DFT results

HfV₂SnO₈ in I-42m, no. 121; DFT-r2SCAN; magnetization M: 0.17 Bohr magnetons per atom
Ti₂NO in R-3m, no. 166, on the lattice of Zr2NO; DFT-PBEsol; density of states within about 0.2 eV of the Fermi energy: 0.531 states/eV per atom; mean Fermi velocity ⟨vF⟩: 3.552 10⁵ m/s
T-phase bismuth ferrite, +4.5% biaxial strain in the (001) plane; rev-vdW-DF2; volume per atom: 13.3 Å³/atom; vs measured: unstrained BiFeO3 (R3c): volume 12.36 Å³/atom (296 K, diffraction)
TaNbCN in Cm, -2.4% uniaxial strain along [100]; optB88-vdW; density of states within about 0.2 eV of the Fermi energy: 0.503 states/eV per atom; mean Fermi velocity ⟨vF⟩: 3.428 10⁵ m/s; strain energy Es: 8.621 meV per atom; σ (uniaxial, tension positive): -10.35 GPa